Computed values

Calculations on a potassium atom occupying a rubidium lattice site in cubic I6PdRb2 (1 in every 8 substituted) with r²SCANh yield a theoretical widest gap in the density of states around E_F of 0.563 eV and a theoretical occupied-unoccupied gap of 0.563 eV.
Calculations on an antimony atom occupying a lead lattice site (site 3 of 5) in CdPb5Se3Te3 in Pmm2 (1 in every 10 substituted) with HSE06 hybrid DFT yield a theoretical widest gap in the density of states around E_F of 0.623 eV and a theoretical occupied-unoccupied gap of 0.000 eV.
With DD-r²SCANH, we obtain for a neutral potassium-on-lead antisite in KPPb in P63mc (supercell of 24 atoms) (remark: doubtful: a hybrid seldom loses a moment, so this one has probably kept a false state from its start) a theoretical widest gap in the density of states around E_F of 0.788 eV, a theoretical occupied-unoccupied gap of 0.000 eV, a total spin moment per cell of 0.000 Bohr magnetons and a maximum local spin moment of 0.000 Bohr magnetons.
With PBE0-1/3, we obtain for a platinum atom occupying a nickel lattice site in wolframite-type NiO4W (1 in every 4 substituted) (remark: doubtful: the moment doesn't fit the electron count, so bands are partly filled on this k-mesh) a theoretical widest gap in the density of states around E_F of 1.914 eV, a theoretical occupied-unoccupied gap of 0.000 eV, a total spin moment per cell of 4.75 Bohr magnetons and a maximum local spin moment of 1.744 Bohr magnetons. Measurements on undoped NiO4W (wolframite, P2/c) find a band gap of 2.97 eV.
With HSE06 hybrid DFT, we obtain for a molybdenum atom occupying a lanthanum lattice site (site 1 of 2) in La2O9W2 in P-1 (1 in every 4 substituted) a theoretical widest gap in the density of states around E_F of 2.375 eV, a theoretical occupied-unoccupied gap of 2.375 eV, a total spin moment per cell of 3 Bohr magnetons and a maximum local spin moment of 1.777 Bohr magnetons.
Calculations on Ag3FO4S in P-43m with optB88-vdW yield a theoretical widest gap in the density of states around E_F of 0.781 eV and a theoretical occupied-unoccupied gap of 0.781 eV.
With HSE06 hybrid DFT, we obtain for an iron atom occupying a silicon lattice site in monoclinic Ba2MgO7Si2 (1 in every 8 substituted) a theoretical widest gap in the density of states around E_F of 2.564 eV, a theoretical occupied-unoccupied gap of 2.564 eV, a total spin moment per cell of 4 Bohr magnetons and a maximum local spin moment of 3.108 Bohr magnetons. In experiments on Ba2MgO7Si2 (phase not stated), the band gap is 7.44 eV (approximate, host of Eu-doped phosphor, photoluminescence excitation).
With DFT (PBEsol), we obtain for Li8N2Te in I41md a theoretical widest gap in the density of states around E_F of 2.389 eV and a theoretical occupied-unoccupied gap of 2.389 eV.
Calculations on a neutral tellurium vacancy defect in Pb4S2SeTe in Pm (supercell of 32 atoms) with mTASK yield a theoretical widest gap in the density of states around E_F of 0.560 eV and a theoretical occupied-unoccupied gap of 0.210 eV.
Calculations on a neutral zinc vacancy defect in CdSTe2Zn2 in C222 (supercell of 24 atoms) with HSE06 hybrid DFT (remark: doubtful: the run may have ended in a false, metastable or unconverged electronic or spin state) yield a theoretical widest gap in the density of states around E_F of 0.866 eV and a theoretical occupied-unoccupied gap of 0.000 eV.
Calculations on neutral hydrogen in an interstitial position in I2KO6Rb in Pm (supercell of 30 atoms) with HSE06 hybrid DFT yield a theoretical widest gap in the density of states around E_F of 4.127 eV, a theoretical occupied-unoccupied gap of 4.127 eV and a total spin moment per cell of 1 Bohr magnetons.
Calculations on a vanadium atom occupying a tantalum lattice site in β-Li3O4Ta (1 in every 4 substituted) with EV93 yield a theoretical widest gap in the density of states around E_F of 2.903 eV and a theoretical occupied-unoccupied gap of 2.903 eV. As measured, undoped Li3O4Ta (C2/c) has a smallest direct gap of 4.85 eV (diffuse reflectance).
Calculations on a tin atom occupying a lead lattice site (site 3 of 3) in Hf3O12Pb4Ti in Pm (1 in every 8 substituted) with HSE06 hybrid DFT yield a theoretical widest gap in the density of states around E_F of 3.433 eV and a theoretical occupied-unoccupied gap of 3.433 eV.
With TASK, we obtain for a bismuth atom occupying a copper lattice site in delafossite CuLaO2 in R-3m (1 in every 8 substituted) a theoretical widest gap in the density of states around E_F of 1.296 eV and a theoretical occupied-unoccupied gap of 0.881 eV.
Calculations on InGa6Sb7 in P1 with HSE06 hybrid DFT yield a theoretical widest gap in the density of states around E_F of 0.715 eV and a theoretical occupied-unoccupied gap of 0.715 eV.
Calculations on Zn substituting for Ag in AgAuS2 in P-1 (1 in 9) with HSE06 hybrid DFT yield a theoretical widest gap in the density of states around E_F of 0.995 eV.
Calculations on an iron atom occupying a manganese lattice site in F3FrMn in Pm-3m (1 in every 6 substituted) with RS-DDH yield a theoretical widest gap in the density of states around E_F of 5.594 eV, a theoretical occupied-unoccupied gap of 5.594 eV, a total spin moment per cell of 1 Bohr magnetons and a maximum local spin moment of 4.515 Bohr magnetons.
With DD-r²SCANH, we obtain for AgHS in C2/m a theoretical widest gap in the density of states around E_F of 1.990 eV and a theoretical occupied-unoccupied gap of 1.990 eV.
Calculations on a neutral tellurium-on-sulfur antisite in S2TeZn3 in Imm2 (supercell of 30 atoms) with DFT (PBEsol) yield a theoretical widest gap in the density of states around E_F of 1.252 eV and a theoretical occupied-unoccupied gap of 1.252 eV.
With mBEEF, we obtain for MgZn3STe3 in Amm2 a theoretical widest gap in the density of states around E_F of 1.106 eV and a theoretical occupied-unoccupied gap of 1.106 eV.
With DFT (PBEsol), we obtain for a neutral calcium-on-lead antisite in CaPb4S5 in I4/m (supercell of 40 atoms) a theoretical widest gap in the density of states around E_F of 1.053 eV and a theoretical occupied-unoccupied gap of 1.053 eV.
Calculations on a gallium atom occupying a hafnium lattice site in 1T-HfS2 (1 in every 9 substituted) with HSE06+D3(BJ) yield a theoretical widest gap in the density of states around E_F of 1.079 eV and a theoretical occupied-unoccupied gap of 0.000 eV. When HfS2 (P-3m1) is measured, the band gap is 1.96 eV (n-type).
Calculations on an arsenic atom occupying a tellurium lattice site (site 3 of 7) in Bi3Sb3Se2Te7 in P3m1 (1 in every 21 substituted) with HSE06+D3(BJ) (remark: doubtful: the k-mesh, or the interpolation on it, may be too coarse) yield a theoretical widest gap in the density of states around E_F of 0.290 eV.
With DFT (PBEsol), we obtain for a ruthenium atom occupying a zinc lattice site in chalcopyrite P2SiZn (6.25% Ru doping) a theoretical widest gap in the density of states around E_F of 0.430 eV and a theoretical occupied-unoccupied gap of 0.095 eV. When undoped P2SiZn (I-42d) is measured, the band gap is 2.13 eV (77 K, pseudodirect or indirect, weak, E perpendicular to c, possibly defect-related, absorption).